Calculated properties

When unstrained As2Se3 (C2/m) is measured, the volume is 23.13 Å³/atom (diffraction). Within PBE+D3(BJ), diarsenic triselenide (As2Se3) in C2/m (ε_[001] = -2%, uniaxial) is found to have a volume of 22.7 Å³/atom.